Calculated properties

Calculations on Fr₃Mn₂I₈ [R3̄m] with r²SCAN+U+rVV10 (remark: has imaginary modes; without LO-TO splitting) yield a highest-frequency Γ mode without LO–TO splitting of 222 cm^-1.

With r²SCAN+rVV10 and r²SCAN, we obtain for Cd₈Te₇Se [F4̄3m] (remark: signs depend on the cell's orientation) a piezoelectric coefficient d14 of -5.1 pC/N.

With r²SCAN+U, we obtain for brownmillerite Ca₂Fe₂O₅ (at 600 kelvin) a κ_L,a of 2.1 W/m·K, a lattice thermal conductivity κ_l in the b direction of 2.4 W/m·K and a lattice thermal conductivity along the c axis of 2.3 W/m·K.

Calculations on Mg₂ZnO₃ [P3̄m1] with DFT-r2SCAN yield a frequency of the most intense Raman mode of 346 cm^-1, a percent area of the most intense Raman band of 38, an absolute Raman efficiency of the dominant peak of 16 ×10⁻⁹ per cm per sr, a total Raman scattering efficiency of 42 ×10⁻⁹ per cm per sr and an average high-frequency dielectric constant ε_∞ of 3.46.

Calculations on LaCrTeO6 [P-31c] with r²SCAN+U yield a modulus of the Cr atomic spin moment with SO coupling of 2.43 μ_B.

With r²SCAN + SOC, we obtain for electrons in Nb2FePdSn2 [I-42d] (remark: The undoped crystal's own electrons and holes change the coefficient by 10 μV/K or more up to 10¹⁸ per cm³ at 600 K and up to 10¹⁹ at 900 K, and the second set's often at heavier doping and lower temperature too. Those values hang on the gap, and on giving electrons and holes the same relaxation time. HSE06 gives these bands a gap of 0.81 eV) a S (600 K, doping 1e+18 cm⁻³) of -446 uV/K, a S (600 K, doping 1e+19 cm⁻³) of -475 uV/K, a S (600 K, doping 1e+20 cm⁻³) of -286 uV/K and a S (600 K, doping 1e+21 cm⁻³) of -119 uV/K.

With DFT-r2SCAN, we obtain for NaBrO₃ [P2₁3] (at 300 kelvin) a frequency ω at which the normalized cumulative κ_L of 100 nm grains reaches 50% of 47 cm^-1 and a frequency ω at which the normalized cumulative κ_L of 100 nm grains reaches 90% of 94 cm^-1.

With DFT-r2SCAN, we obtain for Y₃GaSi₃ [Imm2] a plasma frequency ω_p of 3.2 eV, a root-mean-square Fermi velocity of 0.49 ×10⁶ m/s, a total DOS at the Fermi level (both spins) of 0.34 per eV per atom, an EPC constant λ of 0.27, a λ_tr of 0.29 and a median phonon energy weighted by α_tr²F(ω)/ω of 18 meV.

With r²SCAN + SOC, we obtain for p-type carriers in C₁₂H₂₄MgO₂ [P1̄] (remark: The holes are so heavy that they may hop rather than move in bands, which the calculation assumes) a S (300 K, doping 1e+18 cm⁻³) of 690 uV/K, a S (300 K, doping 1e+19 cm⁻³) of 491 uV/K, a S (300 K, doping 1e+20 cm⁻³) of 290 uV/K and a S (300 K, doping 1e+21 cm⁻³) of 67 uV/K.

With r²SCAN+rVV10, we obtain for Mg₅TeSe₄ [P3m1] (at 300 kelvin) a lattice thermal conductivity along the a axis within a single 100 nm grain of 7.4 W/m·K, a b-axis κ_ph within one 100 nm crystallite of 7.4 W/m·K and a phonon thermal conductivity in the c direction inside one 100 nm grain of 2.4 W/m·K.

With r²SCAN+rVV10, we obtain for Li₃VO₄·8H₂O [P1] (remark: without LO-TO splitting) a highest-frequency Γ mode without LO–TO splitting of 3337 cm^-1.

Calculations on Ni₂SiO₄ olivine with r²SCAN+U (remark: without LO-TO splitting) yield a highest-frequency Γ mode without LO–TO splitting of 962 cm^-1. Experiment gives Ni2SiO4 (spinel, Fd-3m) a highest zone-centre phonon of 849 cm⁻¹ (Raman).